Simulation summary

In4Ga2P3Sb3 (Pmm2, orthorhombic) | HSE06 | volume: 28.1 Å³/atom
Ba2CuO2F (R-3m, rhombohedral), -1% (0001) biaxial strain | r2SCAN | volume: 21.4 Å³/atom
MgHgZn2Se4 (P3m1, trigonal) | HSE03 | volume: 25.6 Å³/atom
ZnSc4P4S (R3m) | r2SCAN+SOC | volume: 24.8 Å³/atom
MgHg2Zn3Te6 (P3m1) | MACE-MPA-0+D3(BJ) (machine-learned potential) | volume: 31.6 Å³/atom
Ti2NbAl3 (Cmmm) | PET-MAD-S 1.6 (machine-learned potential) | volume: 16.3 Å³/atom
NaGeP (R3m, rhombohedral) | r2SCAN | volume: 21.6 Å³/atom
Cu3Sn (Pm-3m, cubic) | r2SCAN | volume: 14.0 Å³/atom; vs lab value: Cu3Sn (Cmcm): volume 14.27 Å³/atom (293 K, diffraction)
LiFeF4 (Cmmm) | PBEsol | volume: 10.9 Å³/atom
Hg3Cd3SeTe5 (P3m1, trigonal) | LDA | volume: 32.5 Å³/atom
Sc2AgSn (Fm-3m, cubic) | r2SCAN | volume: 21.2 Å³/atom
RbK3N4F2 (Cm, monoclinic), P = 15 GPa | PBEsol | volume: 13.8 Å³/atom